[derived from a calculation of effective masses (r²SCAN on HSE06+D3's structure, without spin-orbit coupling)] GaSeCl [P63mc]: r2SCAN mean in-plane electron effective mass m_e* = 0.16 mₑ
[HSE] RbSbO2 [C2/c]: computed bandgap energy = 3.13 eV
[r²SCAN] Na2BrO(ClO2) [Pm]: net magnetic moment μ = 0.00 μ_B/atom
[r²SCAN] SrMg2As2 [I4/mmm]: computed bandgap energy = 0.90 eV
[HSE] Si3P2 [C2/m]: computed bandgap energy = 1.89 eV
[r²SCAN+rVV10, from the optical spectrum] InGaS [P-3m1]: ω_p,intra = 4.75 eV
[r²SCAN, from the Fermi surface] Sc3Ru [I-42m]: average plasma frequency = 1.66 eV
[r²SCAN+rVV10] SrMn2Sb2 [P-3m1]: net magnetic moment μ = 0.00 μ_B/atom
[r²SCAN] LiMnAs [P4/nmm]: cell volume per atom = 17.4 Å^3/atom; vs experiment: volume = 18.72 Å³/atom (diffraction)
[r²SCAN+rVV10] Pd3Bi2S2 [C2/m]: highest plasma frequency ω_p in any direction = 4.12 eV, maximum-to-median ratio of the three principal plasma frequencies = 1.1
[r²SCAN] NaZnP [P4/nmm]: net magnetic moment μ = 0.00 μ_B/atom
[r²SCAN+rVV10] Li2PtSe3 [C2/m]: net magnetic moment μ = 0.00 μ_B/atom